Calculated properties

compound	symmetry	case	functional	remark	result	measured
PtAl₂In₆O₈	Fm-3m, No. 225	-	HSE06	-	Hill shear modulus 64.52 GPa; VRH Young's modulus 169.0 GPa; elastic stiffness c11 271.3 GPa; elastic stiffness c12 86.62 GPa; elastic stiffness c44 50.57 GPa; Poisson's ratio (Voigt–Reuss–Hill average) 0.310	-
Al₃In₃N₅P	Cm, No. 8	substitutional Ge on the Al site (site 2 of 3), 1-in-9 replacement	PBEsol	-	a-axis length 12.77 Å; cell parameter along the b axis 3.368 Å; length of lattice vector c 8.452 Å; mean dopant–neighbour distance over the 4 closest atoms 2.311 Å; relative change in volume per atom 2.079 %	-
Cs2TeCl4Br2	I4/mmm	neutral Cl vacancy, 36-atom cell	r2SCAN	-	net spin magnetic moment per cell 1 μB; highest spin moment of any atom 0.360 μB	-
BaZn2Sb2	P4/nmm	-	PET-OMat-S (machine-learned potential)	without LO-TO splitting	top zone-centre optical mode 158 1/cm	-
(100)-oriented Ga₂Y₂Mg surface	P4/mbm, No. 127	14.6 Å thick layer	HISS+SOC	-	workfunction 3.27 eV	-
(110)-oriented Nb₅Te₄ surface	I4/m, No. 87	14.5 Å thick layer	SOGGA	-	workfunction 3.78 eV	-
LaIrCoO6	P312	(11-20) surface, 7.6 Å film	PBEsol	doubtful	workfunction 5.74 eV	-
PtCoGe₂	P2₁/m, No. 11	substitutional Fe on the Co site, 1-in-8 replacement	r2SCAN	-	DOS within ~0.4 eV of E_F 0.316 states/eV per atom	-
ordered RuSi₀.₅Ge₀.₅	P2₁, No. 4	-	optB86b-vdW	doubtful: it includes the strain energy of another functional's geometry	E_mix (ref. RuSi and RuGe, both P213) 15.28 meV/atom	-
ZnTl₂SiTe₄	I-42m, No. 121	neutral Te vacancy, 32-atom simulation cell, with respect to the elemental phases	HSE06	doubtful: it includes the strain energy of another functional's geometry	defect formation energy 1.73 eV	-
VWS₄	P-3m1, No. 164	substitutional Cr on the vanadium site, 1-in-6 replacement	PET-OMat-S (machine-learned potential)	doubtful: it includes the strain energy of another functional's geometry	substitution energy E_sub 0.59 eV	-
Ga₂Ir₂LaSr	P-3m1, No. 164	-	PBEsol	-	atomic volume 22.2 A^3/atom	-
ordered Ag₂Te₀.₅S₂.₅	I4/m, No. 87	-	r2SCAN	-	enthalpy of formation -0.05 eV atom⁻¹	-
CsRb2CdF5	Immm	-	r2SCAN	-	volumetric mass density 4.502 g/cc; mean distance to the closest neighbouring atom 2.457 Å; a-axis length 4.407 Å; cell parameter along the b axis 6.519 Å; length of lattice vector c 13.13 Å; average nearest-neighbor distance around Rb (CN = 7) 2.851 Å	-
CoLaN₃	P-1, No. 2	-	r2SCAN	-	enthalpy of formation -0.61 eV atom⁻¹	-
W₂AgYO₈	C2/m, No. 12	neutral W vacancy (4-fold site), 24-atom host supercell	optPBE-vdW	-	calculated E_LUMO − E_HOMO 0.264 eV	-
GaSBr	Pmn2₁, No. 31	-	MACE-MPA-0+D3(BJ) (machine-learned potential)	-	enthalpy of formation -0.96 eV atom⁻¹	-
Cu2ZnSiS4	Pmn21	-	HSE06	-	a-axis length 7.354 Å; cell parameter along the b axis 6.481 Å; length of lattice vector c 6.151 Å	a = 7.437, b = 6.4, c = 6.139 Å (296 K, diffraction, on the paper's own axes)
PbFrF₃	R3c, No. 161	neutral F vacancy, 30-atom host supercell	LAK	-	net spin magnetic moment per cell 1 μB; highest spin moment of any atom 0.223 μB	-
CoFCl	-	neutral Co vacancy in a sheet, 36-atom host supercell	WC	-	net spin magnetic moment per cell 35 μB; highest spin moment of any atom 2.611 μB	-
Sn₉La₂Mg	P4/mmm, No. 123	neutral Sn vacancy (site 1 of 4), 24-atom simulation cell, with respect to the elemental phases	PBEsol	doubtful	defect formation energy 0.62 eV	-
RuCo₂Ti₃Si₃	Amm2, No. 38	-	SevenNet-0 (machine-learned potential)	-	Hill shear modulus 47.13 GPa; VRH Young's modulus 130.4 GPa; frequency of the highest optical mode at Γ in the computed cell 403.5 1/cm; Poisson's ratio (Voigt–Reuss–Hill average) 0.384; v_L (polycrystal) 6.383 km/s; transverse acoustic velocity v_T in polycrystalline form 2.775 km/s	-
TiBi2	I4/mcm	(101) surface, 6.7 Å film	HSE06	doubtful: it includes the strain energy of another functional's geometry	γ_surf 0.73 J m-2	-
Cr3Si-type AlMo₃	-	substitutional Sn on the Al site, 1-in-8 replacement	PET-OMAD-S (machine-learned potential)	-	substitution energy E_sub 0.97 eV	-
IrCo₂Fe₁₃	P4/mmm, No. 123	-	PET-OMat-S (machine-learned potential)	-	elastic stiffness c44 110.0 GPa; frequency of the highest optical mode at Γ in the computed cell 305.6 1/cm; E_mix (ref. Fe₁₃Ir₃ and Fe₁₃Co₃, both P4/mmm) 0.973 meV/atom; Poisson's ratio (Voigt–Reuss–Hill average) 0.264; v_L (polycrystal) 5.493 km/s; transverse acoustic velocity v_T in polycrystalline form 3.110 km/s	-
(101)-oriented AgPd₄Ca₅ surface	P4/mmm, No. 123	3.4 Å thick layer	PBEsol	doubtful	DOS within ~0.2 eV of E_F 0.520 states/eV per atom	-
Ag4SiO4	P42/n	(001) surface, 9.3 Å film	vdW-DF3-opt2	-	ionisation energy 6.42 eV	-
double perovskite MoMgBa₂O₆	-	-	BEEF-vdW	-	calculated widest band gap in the vicinity of the Fermi level 2.107 eV; calculated E_LUMO − E_HOMO 2.107 eV	band gap = 2.7 eV (powder, diffuse reflectance)
(10-11)-oriented InZn₂Ba₄ surface	R-3m, No. 166	4.9 Å thick layer	r2SCAN	-	workfunction 2.03 eV	-
In2PbF4	I4/mmm	sheet, 4 layers	r2SCAN+rVV10	-	electron affinity (EA) 3.64 eV	-
La8GeP3Te4	R-3m	I substituting for Te (site 1 of 2), 1 in 8	r2SCAN	-	DOS within ~0.4 eV of E_F 0.397 states/eV per atom	-
Bi5SbS4Te5	Cm	sheet, 2 layers	r2SCAN	doubtful	electron affinity (EA) 4.64 eV	-